Q: What does HSE06 give for the monoclinic NbTa6(100) surface [#12] (10.3-Å-thick slab)?
A: The theoretical Eg is 0.00 eV.

Q: What does HSE06 give for a (11-20) slab of vanadium aluminum carbide (V2AlC) (ca. 7 Å thick, in the ordered crystal's own setting)?
A: The theoretical Eg is 0.00 eV.

Measurements on SrZnO2 (Pnma) find a band gap of 3.95 eV (nanostructure, optical absorption edge).
Q: What does HSE06 give for the (010) facet of orthorhombic strontium zinc oxide (SrZnO2) [#62] (6.6-Å-thick slab)?
A: The theoretical Eg is 3.14 eV.

Q: What does HSE06 give for AgIn [P6/mmm]?
A: The theoretical Eg is 0.00 eV.